Simulation summary

With r2SCAN+rVV10, we obtain for CoNi2Zn2P2S2 (space group P3m1) a V/N of 15.7 Å³/atom. With hybrid DFT (HSE06), we obtain for NaReO3 (space group P4/mbm) (remark: the magnetic order is undecided) a maximum local magnetic moment of 0.50 Bohr magnetons and a volume magnetization μ_0M of 0.03 T. With r2SCAN+U+rVV10, we obtain for TiW2O7 (space group P21) (remark: the magnetic order is undecided) a maximum local magnetic moment of 0.96 Bohr magnetons, a volume magnetization μ_0M of 0.21 T and a ferromagnetic stabilization energy relative to the lowest competing magnetic order of 0.0 meV per magnetic atom. Calculations on Zr2Fe17 (space group P63/mmc) with DFT (r2SCAN) yield a bulk modulus of 155 GPa. Calculations on SrLaAl (space group P21/m) with DFT (r2SCAN) yield a V/N of 36.3 Å³/atom. With r2SCAN+rVV10, we obtain for HBO2 (space group P212121) a V/N of 6.9 Å³/atom. Experimentally, HBO2 (P21/c) has a volume of 8.88 Å³/atom (diffraction). Calculations on W4B (space group Cmcm) with DFT (r2SCAN) yield a V/N of 13.7 Å³/atom. Calculations on V2Mn2C (space group P4/mmm) with DFT (r2SCAN) yield a mass density of 6.43 g/cc, an E_coh of 4.97 eV per atom and a D(E_F) of 0.523 per eV per atom. With DFT (r2SCAN), we obtain for Bi2SnO6 (space group P312) a calculated electronic band gap of 1.50 eV. With DFT (r2SCAN), we obtain for a (0 1 0) slab of PtHg (space group C2/m) a specific surface energy of 0.84 J/m2. With DFT (r2SCAN), we obtain for Mn2WSi (space group Fm-3m) a mass density of 11.25 g/cc, an E_hull (compound itself excluded from the hull) of 127 meV/atom, an E_coh of 4.91 eV per atom and a D(E_F) of 0.25 per eV per atom. With r2SCAN+U, we obtain for NaCu2ScF8 (space group I422) a V/N of 11.4 Å³/atom. With DFT (r2SCAN), we obtain for Cu2MoO3 (space group P21/m) a mass density of 5.79 g/cc, an E_hull (compound itself excluded from the hull) of 43 meV/atom, an E_coh of 5.00 eV per atom and a D(E_F) of 0.17 per eV per atom. Calculations on CrAg (space group P4/mmm) with DFT (r2SCAN) yield a maximum local magnetic moment of 3.71 Bohr magnetons, a volume magnetization μ_0M of 0.00 T, an unsigned degree of spin polarisation at E_F of 0.00 % and a ferromagnetic stabilization energy relative to the lowest competing magnetic order of -451 meV per magnetic atom. With HSE06+D3, we obtain for Bi2SiS5 (space group P-1) a formation energy per atom of -0.54 eV per atom. With r2SCAN+U, by a search for non-collinear orders, we obtain for FeF3 (space group P6/mmm) a net magnetic moment (non-collinear calculation) of 0.00 μB per formula unit. With DFT (r2SCAN), we obtain for a (1 1 1) slab of Na4PbO4 (space group Cmcm) a specific surface energy of 0.59 J/m2. Calculations on CuIn2Si2N5 (space group Cmc21) with DFT (r2SCAN) yield a mass density of 5.62 g/cc, an E_hull (compound itself excluded from the hull) of 61 meV/atom and an E_coh of 4.78 eV per atom. With DFT (r2SCAN), we obtain for Li2AgF6 (space group C2/m) a bulk modulus of 58 GPa. With r2SCAN+rVV10, we obtain for Sr2AuCdSnBi (space group P3m1) a magnetization M of 0.00 μB/atom. Calculations on Ru3Ge2 (space group Pnma) with DFT (r2SCAN) yield a magnetization M of 0.00 μB/atom. Calculations on Cu2RuS3 (space group Pca21) with r2SCAN+rVV10 yield a mass density of 6.18 g/cc, an E_hull (compound itself excluded from the hull) of 65 meV/atom and an E_coh of 4.45 eV per atom. With r2SCAN+rVV10, we obtain for LiYZrON2 (space group Imm2) a formation energy per atom of -2.20 eV per atom. Calculations on Fe4VSe5 (space group P21/m) with r2SCAN+rVV10 yield a mass density of 5.45 g/cc, an E_hull (compound itself excluded from the hull) of 53 meV/atom, an E_coh of 4.29 eV per atom and a D(E_F) of 0.20 per eV per atom.